- Cu<sub>2</sub>InScO<sub>4</sub> in P2/m, on the lattice of Cu2InAlO4: DFT-LDA (remark: doubtful) hole mass (harmonic mean over directions) 0.955 m_e
- ScVSe2Te2 in P-6m2: PBE+D3(BJ) lattice constant a 3.695 Å, lattice constant c 12.02 Å, density 5.948 g/cm³, mean distance to the nearest neighbour 2.688 Å
- elpasolite K<sub>2</sub>NaAlF<sub>6</sub>, +1% biaxial strain in the (110) plane: revPBE+D3(BJ) volume 14.0 Å³ per atom; vs experiment: unstrained K2NaAlF6 (Fm-3m): volume 13.36 Å³/atom (diffraction)
- CoGe in Pm-3m: CHGNet 0.3.0 (machine-learned potential) bulk modulus 237 GPa
- KFeTe<sub>2</sub>O<sub>6</sub> in P6<sub>3</sub>mc: PBE+U volume 16.7 Å³ per atom
- ScLuO<sub>3</sub> in R32: DFT (PBE) (remark: without LO-TO splitting) highest zone-center phonon 602 cm⁻¹
- Mg5S4Se in Cm: DFT (r2SCAN) electron effective mass 0.26 electron masses
- GeSi<sub>7</sub>C<sub>8</sub> in P3m1, +0.75% shear strain between [1-100] and [0001]: DFT (PBE) energy relative to the unstrained cell 0.287 meV/atom, shear stress 1.150 GPa
- Cd7S6Se in R3m: rSCAN hole mass (harmonic mean over directions) 0.446 m_e
- CdHgTe<sub>2</sub> in P3m1, -0.5% uniaxial strain along [11-20]: PET-OMAD-S (machine-learned potential) lowest optical phonon at the zone centre (negative if imaginary) 19.18 cm⁻¹
- 2H-ZnS, -2% uniaxial strain along [11-20]: DFT (PBEsol) lowest optical phonon at the zone centre (negative if imaginary) 69.86 cm⁻¹, mean electronic relative permittivity 6.002; vs experiment: unstrained ZnS (sphalerite, F-43m): electronic permittivity 5.2
- Zr2PdPtGeSi in Pmm2: PET-OMat-S (machine-learned potential) formation energy -0.89 eV per atom
- orthorhombic tridymite (SiO2) in C2221: revPBE+D3(BJ) (remark: doubtful) hole mass (harmonic mean over directions) 2.401 m_e
- WSTe in Cm, -1.6% uniaxial strain along [100]: PBE+D3(BJ) lattice constant a 13.35 Å, lattice constant b 3.339 Å, lattice constant c 10.24 Å, density 8.978 g/cm³, mean distance to the nearest neighbour 2.501 Å, shortest distance from S to its first shell of neighbours 2.390 Å
- CaCN<sub>2</sub> in R-3m: GLLB-SC electron effective mass 0.61 electron masses
- TaVCN in P31m: DFT (r2SCAN) volume 10.1 Å³ per atom
- Sb<sub>4</sub>Se<sub>3</sub>Te<sub>3</sub>, sheet, +1.5% biaxial strain in its plane: DFT (PBEsol) ionization energy 5.26 eV
- HfSiC<sub>2</sub> in P3m1, +3% biaxial strain in the (0001) plane: PET-MAD-S 1.6 (machine-learned potential) volume 13.7 Å³ per atom
- TlSbHf<sub>2</sub>O<sub>6</sub> in Amm2: mBJ computed smallest direct gap 3.577 eV
- Ga<sub>4</sub>InAs<sub>2</sub>Sb<sub>3</sub> in R3m: PET-MAD-S 1.6 (machine-learned potential) (remark: without LO-TO splitting) highest zone-center phonon 254 cm⁻¹
- zinc blende GaP: CHGNet 0.3.0 (machine-learned potential) volume 20.8 Å³ per atom; vs experiment: volume 20.24 Å³/atom (diffraction)
- TiSSe in P-3m1: DFT (PBE) density of states within about 0.2 eV of the Fermi level 0.268 states/eV per atom
- NbSiC2 in P3m1, +1% biaxial strain in the (0001) plane: WC density of states within about 0.2 eV of the Fermi level 0.348 states/eV per atom
- cubic Fe4 Mg1 Ni1 O8 in F$\bar{4}$3m, no. 216: rigid-ion Morse (force field) shear modulus (Hill average) 70.09 GPa, Young's modulus (Hill average) 186.8 GPa, elastic constant C11 248.3 GPa, elastic constant C12 155.4 GPa, elastic constant C44 92.40 GPa, Poisson's ratio (Hill average) 0.333
- LiMg<sub>2</sub>Mn<sub>3</sub>O<sub>8</sub> in R3m, -3.6% biaxial strain in the (0001) plane, other dimensions held: DFT (PBEsol) density of states within about 0.4 eV of the Fermi level 0.180 states/eV per atom, largest spin moment on one atom 2.448 μB, energy relative to the unstrained cell 34.14 meV/atom, mean in-plane stress, positive in tension -16.12 GPa
- 1T-TiS2 in P-3m1, -1% biaxial strain in the (0001) plane: rev-vdW-DF2 energy relative to the unstrained cell 1.948 meV/atom, mean in-plane stress, positive in tension -1.580 GPa
- Y<sub>3</sub>InGa<sub>2</sub>N<sub>6</sub> in P3m1: optB88-vdW (remark: doubtful: it includes the strain energy of another functional's geometry) formation energy -1.12 eV per atom
- Ga<sub>7</sub>Te<sub>10</sub> in R32, at 4 GPa: HSE06@PBE computed smallest direct gap 1.551 eV
- TaS<sub>2</sub>, sheet, +0.75% biaxial strain in its plane: PET-MAD-S 1.6 (machine-learned potential) (remark: without LO-TO splitting) highest zone-center phonon 369 cm⁻¹
- NiCo2TiAl2 in P-4m2: SevenNet-0 (machine-learned potential) volume 15.1 Å³ per atom
- InGaO3 in R32: optB88-vdW (remark: doubtful) hole mass (harmonic mean over directions) 2.623 m_e
- V<sub>5</sub>Mn<sub>5</sub>Si<sub>6</sub> in P31m, on the lattice of Nb5Mn5Si6: DFT (PBE) mean distance to the nearest neighbour 2.492 Å, mean distance from the V site to its first shell of neighbours 2.871 Å